[PBE] tungsten diphosphide (WP2) [C2/m, No. 12]: mean atomic volume = 15 Å3/atom [expt.: volume = 14.60 Å³/atom (diffraction)]